First-principles data

When Ta3VN5 in Cm, monoclinic is calculated with MACE-MPA-0 (machine-learned potential), the mean atomic volume is 10.9 Å3/atom.
We ran r2SCAN on BaMnCO3F2 in P63/m (spins ferromagnetic) and found that its mean atomic volume is 12.9 Å3/atom. As measured, BaMnCO3F2 (P63/m) has a volume of 12.95 Å³/atom (diffraction).